Simulation summary

formula	symmetry	system	method	calculated band gap [eV]	observed
Ge3Se3SnTe	Pm	-	HSEsol	0.89	-
PRbSn	R3m	at the lattice parameters of KSnP	GW (G₀W₀@PBE)	1.28	-
BiCl6In	P312	-	HISS+SOC	3.88	-
Sc3AlN4	I4/mmm	-	DFT-HSE06	1.40	-
α-AgGaO2	R-3m	-	DFT-HSE06	2.03	optical gap = 2.4 eV (powder, optical onset)
K2Ta2SeS3	P3m1	-	DFT-HSE06	1.23	-
titanium diselenide	Pbcn	-	DFT-HSE06	0.54	TiSe2 (1T, normal state (1x1x1), P-3m1): band gap = 0.08 eV (300 K, ARPES)
Cd3HgTe4	Pm	-	DFT-HSE06	1.05	Cd0.75Hg0.25Te (alloy, F-43m): optical gap = 1.03 eV (film, electrodeposited, annealed at 300 C, optical absorption)
Rh3NiGa2	P2/m	on the lattice of Rh3PtGa2	DFT-HSE06	0.00	-
IrNiW2	Pmm2	under uniaxial strain of +3% in the [100] direction, other dimensions fixed	DFT-HSE06	0.00	-
O4PbSi	I-4	-	mBEEF	2.35	-
Y2Ga2AlN5	R-3m	-	GW (G₀W₀@r2SCAN)	1.77	-
Al2BGa3P6	Pmm2	-	DFT-HSE06	1.57	-
Mg3O2S2Zn	Pmm2	-	evGW@r2SCAN	3.82	-
Cu2MnSiSe4	I-42m	-	DFT-HSE06	1.83	-
Ag2CaGeS4	I222	-	evGW0@r2SCAN	1.39	-
Al2As2InN	Imm2	-	DFT-HSE06	0.80	-
Br5HfIRb2	I4mm	-	DFT-HSE06	3.77	-
ZrTiTe4	P2/m	+5.4% shear strain between [010] and [100]	r2SCAN+rVV10	0.00	-
Ag2GeMgS2Se2	Fmm2	-	DFT-HSE06	1.47	-
Co3Fe2Sn	P-3m1	-	optB88-vdW	0.00	-
BIn3N4	P-43m	-	sX-LDA	0.32	-
AuCl2HRb4	P2/m	-	mTASK	5.09	-
PbBiVO5	P-1	-	DFT-HSE06	4.00	-